First-principles data

Mg3Mn2FePt6 (Cmmm, No. 65) by HSE (remark: not the ground state) -> calculated band gap 0.00 eV
ordered Sn0.5Ge0.5As (Cm, No. 8) by rVV10 -> calculated band gap 0.00 eV
Ba2ScSbO6 (Fm-3m), on the lattice of Ba2GaSbO6 by GGA-PBEsol -> calculated band gap 4.04 eV [measured: unstrained Ba2ScSbO6 (Fm-3m): band gap 4.2 eV (powder, diffuse reflectance)]
CsH2N (P1, No. 1) by HSE -> calculated band gap 3.14 eV
FeNi3Al4 (P4/mmm, No. 123), +1.2% isotropic strain within the (100) plane by SCAN+rVV10 -> calculated band gap 0.00 eV
MgPbSe2 (P-3m1, No. 164) by HSE -> calculated band gap 1.08 eV
MgTiCuPt (I-4m2, No. 119), fixed MgTiIrPt cell by r2SCAN+SOC -> calculated band gap 0.00 eV
TeSe3O12 (P2, No. 3), applied [001]–[010] shear of +3% by RS-DDH+SOC -> calculated band gap 3.37 eV
Ga3AlAsSb3 (Cm) by sX-LDA -> calculated band gap 0.59 eV
Na2MgZrS4 (P2/m, No. 10), fixed Na2MgZrSe4 cell by DSH -> calculated band gap 2.96 eV
Ga2BP3 (P3m1, No. 156), (0001)-plane biaxial strain: -2.25%, cell clamped out of plane by TPSSh -> calculated band gap 1.26 eV
LaIrSb (I41md) by HSE -> calculated band gap 0.00 eV
LaNi2PC (Cmcm, No. 63) by HISS+SOC -> calculated band gap 0.00 eV
ordered TaSi1.5Ge2.5 (R3m, No. 160) by LDA -> calculated band gap 0.00 eV
ordered Sn0.2Ge0.8 (R3m, No. 160), +0.8% uniaxial strain parallel to [0001] by HSE -> calculated band gap 0.00 eV
ordered Mg0.5Hg0.5O (R-3m, No. 166), under an applied pressure of 16 GPa by HSE -> calculated band gap 2.81 eV
alpha-cristobalite SiO2 (P41212, No. 92), -1% isotropic strain within the (100) plane by r2SCANh -> calculated band gap 7.17 eV [measured: unstrained SiO2 (quartz, P3121): band gap 9.0 eV (approximate)]
Rb2HgF5 (P4/mmm, No. 123), fixed Cs2HgF5 cell by GGA-PBEsol -> calculated band gap 0.00 eV
ordered AgAlTe0.5S1.5 (C2, No. 5) by HSE -> calculated band gap 2.60 eV
ordered LaSe1.5S0.5 (Imm2, No. 44) by r²SCAN -> calculated band gap 1.59 eV
Sc2GaN3 (I4/mmm, No. 139), -1% isotropic strain within the (001) plane by HSE -> calculated band gap 1.48 eV
AlZrZn2 (Amm2, No. 38) by HSEsol -> calculated band gap 0.00 eV
PbMoSe4 (I41/a, No. 88) by GGA-PBEsol (remark: doubtful: the gap is so narrow that the bands may be crossed or inverted) -> calculated band gap 0.05 eV
ordered Ta2Ga0.5Al0.5C (P-6m2, No. 187) by HSE -> calculated band gap 0.00 eV